Calculated properties

Formula & Space group & System & Theory & Remark & Result & lab value \\
\hline
D023 zirconium trialuminide & I4/mmm & $\mathrm{V_{Al}}^{0}$ center (site 2 of 3), 40-atom cell & rev-vdW-DF2 & - & density of states N(E) averaged over approximately E$_{F}$ ± 0.4 eV 0.316 states/eV per atom & - \\
GeSn$_{2}$N$_{4}$ & P2$_{1}$/m & - & HSE06 & - & calculated minimum vertical band gap 1.873 eV & - \\
L12 AuCu3 & Pm-3m & (111) surface, 4.3 Å film & PBE & doubtful: it includes the strain energy of another functional's geometry & specific surface energy 0.98 J m⁻² & - \\
NbMoSe$_{4}$ & Cm & ultrathin sheet, 3 layers & r²SCAN+D3(BJ)-ATM & - & E$_{vac}$ − E$_{F}$ 5.69 eV & - \\
NiClI & R3m & sheet, 3 layers & optB88-vdW & - & total magnetic moment per atom 0.66 μ_B/atom & - \\
calcium diantimonide & - & thin (010)-oriented layer, about 9 Å thick, with Mg for the outermost Ca & PBE & - & density of states N(E) averaged over approximately E$_{F}$ ± 0.2 eV 0.424 states/eV per atom & - \\
HfZrTiN$_{3}$ & C2 & $\mathrm{C_{N}}$ center (site 3 of 3), 1 in 15 & PBEsol & - & density of states N(E) averaged over approximately E$_{F}$ ± 0.4 eV 0.372 states/eV per atom & - \\
aluminium arsenide & Pa$\bar{3}$ & (001) slab, 10.4 Å film & PBEsol & - & specific surface energy 0.62 J m⁻² & - \\
cuprite (dicopper oxide) & - & (111) slab, 7.3 Å film & PBEsol & - & conduction band minimum below the vacuum level 4.26 eV & Cu2O (cuprite, Pn-3m): electron affinity = 3.2 eV \\
TiSi2-type titanium digermanide & - & (100) slab, 3.8 Å film & WC & - & density of states N(E) averaged over approximately E$_{F}$ ± 0.2 eV 0.700 states/eV per atom & - \\
europium iron arsenide & I4/mmm & (101) slab, 11.0 Å film & PBEsol & - & calculated band-gap energy 0.00 eV & bulk EuFe2As2 (tetragonal ThCr2Si2-type, I4/mmm): band gap = 0 eV (metallic, no gap) \\
InGa$_{2}$As$_{3}$ & P3m1 & $\mathrm{V_{Ga}}^{0}$ center (site 1 of 4), 36-atom cell & r²SCAN & doubtful: the moment doesn't fit the electron count, so bands are partly filled on this k-mesh & net spin magnetic moment per cell 2.198 μ_B; maximum local spin moment 0.287 μ_B & - \\